Simulation summary

crystal; symmetry; case; lab value; functional; result
AlCV2 MAX phase; -; spin-orbit: if heavy; resistivity 26 μΩ cm (295 K); phonons alone in r2SCAN, at 300 K; "phonon-limited electrical resistivity at 300 K 18.59 μΩ cm; electronic mean free path ℓ at T = 300 K from r²SCAN, with any spin–orbit coupling correction included 7.0 nm"
CaO6V3; P21/c, monoclinic; -; -; r2SCAN+U; "ρ_calc 4.45 g cm⁻³; ΔE vs. competing phases 2 meV/atom"
Mg2ZnS3; Cmc21; -; -; G0W0 with spin-orbit coupling; calculated bandgap 4.92 eV
CuTi4Se8; C2/m; -; -; r2SCAN+rVV10; net spin moment 0.00 μB/atom
Ag2MgSiTe4; I-4; -; -; r2SCAN+rVV10; bulk modulus B0 46 GPa
GeNiO3; R-3, rhombohedral; -; -; r2SCAN+U; "shear modulus G 106 GPa; tensile modulus 273 GPa"
stannite Cu2HgGeTe4; I-42m; -; -; HSE06; calculated direct band gap 0.37 eV
ThCr2Si2-type As2Ni2Sm; -; -; -; r²SCAN; atomic volume 16.3 Å3/atom
CNTi2; Imma, orthorhombic; pH: 7; -; a Pourbaix diagram (r2SCAN, with tabulated energies of ions and oxides); "Pourbaix decomposition energy at pH 7 and 1.23 V 4.62 eV per atom; atomic fraction lost to dissolution or gas evolution at pH 7 and 1.23 V (excluding O and H) 50 %; volume ratio of oxygen-containing solid products to the parent phase at pH 7 and 1.23 V 1.6"
LiMnO4V; Cmcm, orthorhombic; temperature: 300, mass of: Li, mass: 63.5; -; Boltzmann equation in PET-OMat, on a structure that the potential relaxed and DFT didn't, with Li's mass set to 63.5; "κC/(κP + κC) at T = 300 K (MLIP-based phonon BTE, mass substitution on one element) 14.78 %; Γ_4ph/Γ_total of heat-carrying modes (300 K, MLIP-based BTE, modified mass for one element) 12.7 %; mean free path above which phonons carry half of the heat at 300 K (Boltzmann transport equation, machine-learned potential, altered mass for one element) 12.3 nm; a-axis phonon thermal conductivity κph at T = 300 K (Boltzmann transport, machine-learned force field, one element's mass artificially changed) 2.09 W/mK; κL along b at 300 K (BTE, MLIP, one element's mass modified) 3.01 W/mK; lattice thermal conductivity along the c axis at 300 K (BTE, machine-learning potential) with the atomic mass of one element changed 3.10 W/mK"
NbSb3O8; Pc; -; -; r2SCAN+rVV10; atomic volume 13.2 Å3/atom
AlCuHg2Te4; I-4, tetragonal; -; -; HSE06; calculated bandgap 0.98 eV
Sc3Ni4Ge4; Immm; -; -; phonons alone in r2SCAN, at 300 K; "electronic mean free path ℓ at T = 300 K from r²SCAN, with any spin–orbit coupling correction included 5.9 nm; phonon-limited electrical resistivity at 300 K 44.69 μΩ cm"
GeMgN4Sr3; Pnna, orthorhombic; -; -; r²SCAN; bulk modulus B0 80 GPa
In4PSb3; P-43m, cubic; -; -; r2SCAN+rVV10; "Debye average elastic wave velocity (vm) 2.32 km s⁻¹; maximum sound velocity over all directions 4.09 km s⁻¹; minimum sound velocity over all directions 1.71 km s⁻¹; Zac (polycrystalline) 21.3 MRayl; minimum lattice thermal conductivity at 300 K (Cahill model) 0.43 W/mK"
Hg2Cd2TeSe3; C2; (30-1) surface; -; r2SCAN+rVV10; surface energy per unit area 0.35 J/m2